HgTe in P3_221, (0001) plane strained biaxially by +2%, remaining dimensions unchanged by PBEsol => lowest optical phonon frequency at Γ (imaginary shown as negative) 27.81 cm⁻¹
SrHF in F-43m by GW (G0W0@PBE) => calculated energy gap 7.50 eV
wurtzite AlN, uniaxial [11-20] strain of +3%, laterally clamped by B3PW91 => calculated energy gap 5.68 eV [lab value: unstrained AlN (2H, P63mc): band gap = 6.2 eV (direct)]
Pt5Ca in P6/mmm, (11-20) in-plane biaxial strain of +1% by PBEsol => volume per atom 18.0 A^3/atom
bct Sn in I4/mmm, uniaxial strain ε = -3.6% along [100] by SCAN => volume per atom 26.6 A^3/atom [lab value: unstrained Sn (I4/mmm): volume = 29.51 Å³/atom (diffraction)]
ordered NaCl0.5I0.5 in R-3m by PET-OMat-S (machine-learned potential) => volume per atom 28.8 A^3/atom
TaKO3 in Pnma by PBEsol => effective mass of electrons 0.90 m₀ [lab value: TaKO3 (perovskite, Pm-3m): electron mass = 0.8 m_e (density-of-states, Seebeck coefficient)]
MoSnTe4, freestanding sheet by r2SCAN => electronic DOS in a window of about ±0.2 eV centered on the Fermi energy 0.670 states/eV per atom
hexagonal BN, uniaxial strain ε = -0.75% along [1-100] by PBE0@PBE => calculated Eg (direct) 5.609 eV [lab value: BN (hexagonal (layered), P63/mmc): smallest direct gap = 6.42 eV (film, 300 K, photocurrent excitation spectroscopy)]
CrAgS2 in R3m, (0001) in-plane biaxial strain of +1% by PBEsol => calculated energy gap 0.58 eV
AlGaO3 in R3c, uniaxial strain ε = +1.6% along [0001] by PBEsol => direction-averaged hole mass mh (harmonic mean) 1.440 m₀, total energy per atom referenced to zero strain 2.338 meV/atom, uniaxial stress σ (positive in tension) 5.437 GPa
FeSi in Pm-3m by PBEsol => volume per atom 10.2 A^3/atom
ordered Sn0.25Ge0.75 in P-6m2, (0001) in-plane biaxial strain of -2% by PBEsol => volume per atom 24.9 A^3/atom
NbTa3Si4 in Pmm2, on the lattice of ZrTa3Si4 by LDA => calculated energy gap 0.00 eV
MnP-type NiSi by MACE-MPA-0 (machine-learned potential) => volume per atom 12.1 A^3/atom [lab value: volume = 12.09 Å³/atom (diffraction)]
A-type Y2O3 in P-3m1, -1% biaxial strain in the (10-10) plane by CHGNet 0.3.0 (machine-learned potential) (remark: without LO-TO splitting) => highest-frequency Γ mode without LO–TO splitting 504 cm⁻¹ [lab value: unstrained Y2O3 (Ia-3): highest zone-centre phonon = 592 cm⁻¹ (powder, Raman)]
GaAlNP in Pmc21 by SevenNet-l3i5 (machine-learned potential) => lowest optical phonon frequency at Γ (imaginary shown as negative) 81.74 cm⁻¹
CdHgTe2 in Cm by MACE-MPA-0 (machine-learned potential) => ΔE relative to the Cm ordered structure (39% unlike pairs) -0.747 meV/atom
BaCaSn2O6 in Fm-3m by LDA => effective mass of electrons 0.21 m₀
BiKF4 in R-3m by LDA => B0 57 GPa
SrCaHf2O6 in P4/mmm by PBEsol (remark: doubtful) => direction-averaged hole mass mh (harmonic mean) 1.233 m₀
Al2InAs3 in Imm2 by PBEsol (remark: doubtful) => static dielectric constant ε0 13.3
Zr2SnCaS6 in P4/mmm by SevenNet-l3i5 (machine-learned potential) => lowest optical phonon frequency at Γ (imaginary shown as negative) -142.5 cm⁻¹
ordered PtGe0.5Si0.5 in P2_1 by PBEsol => average of the 13 shortest interatomic distances from the Pt site 2.955 angstrom
α-TiNBr in Pmmn, (001) in-plane biaxial strain of -1.5% by LDA (remark: doubtful) => effective mass of electrons 0.25 m₀
AlGaInN3 in P3m1 by PBEsol => direction-averaged hole mass mh (harmonic mean) 0.504 m₀
Pb2HfSnO6 in Fm-3m, on the lattice of Pb2TiSnO6 by PW91 => calculated Eg (direct) 2.628 eV
ZrSSe in Imma by PBE (remark: doubtful: the gap is so narrow that the bands may be crossed or inverted) => calculated energy gap 0.07 eV [lab value: ZrSSe (alloy, P-3m1): band gap = 1.32 eV (optical absorption)]
In2GaAlAs4 in Cm by r2SCAN+rVV10 => calculated Eg (direct) 0.673 eV
GeS, freestanding sheet, biaxial strain ε∥ = +1.2% by r2SCAN => electron affinity (EA) 3.26 eV
Ga2BAs3 in Imm2 by LDA => volume per atom 18.9 A^3/atom
ordered Hf0.75Zr0.25N in Pm-3m by AM05 => electronic DOS in a window of about ±0.2 eV centered on the Fermi energy 0.321 states/eV per atom